{"formula": "TbBa₂SbO₆", "sg": "Fm3̄m", "case": "holes", "xc": "r²SCAN+SOC", "Seebeck coefficient at 300 K (doping 1e+18 per cm³) [μV/K]": 751, "Seebeck coefficient at 300 K (doping 1e+19 per cm³) [μV/K]": 553, "Seebeck coefficient at 300 K (doping 1e+20 per cm³) [μV/K]": 356, "Seebeck coefficient at 300 K (doping 1e+21 per cm³) [μV/K]": 168}
{"formula": "CrCaP₂O₇", "sg": "P1̄", "xc": "r²SCAN+U", "volume [Å³/atom]": 11.9, "measured": "volume 11.85 Å³/atom (diffraction)"}
{"formula": "antiperovskite Rb₃OBr", "case": "holes", "xc": "r²SCAN+SOC", "remark": "The undoped crystal's own electrons and holes change the coefficient by 10 μV/K or more up to 10¹⁸ per cm³ at 600 K and up to 10¹⁹ at 900 K, and the second set's often at heavier doping and lower temperature too. Those values, of which some even have their sign reversed, hang on the gap, and on giving electrons and holes the same relaxation time. r2SCAN usually makes a gap too narrow. HSE06 gives these bands a gap of 1.61 eV", "Seebeck coefficient at 900 K (doping 1e+18 per cm³) [μV/K]": -32, "Seebeck coefficient at 900 K (doping 1e+19 per cm³) [μV/K]": 590, "Seebeck coefficient at 900 K (doping 1e+20 per cm³) [μV/K]": 452, "Seebeck coefficient at 900 K (doping 1e+21 per cm³) [μV/K]": 255}
{"formula": "Ag₆BaSe₄", "sg": "I4/mmm", "xc": "r2SCAN meta-GGA", "remark": "has imaginary modes; may be too low, without LO-TO splitting", "highest phonon frequency [cm-1]": 170}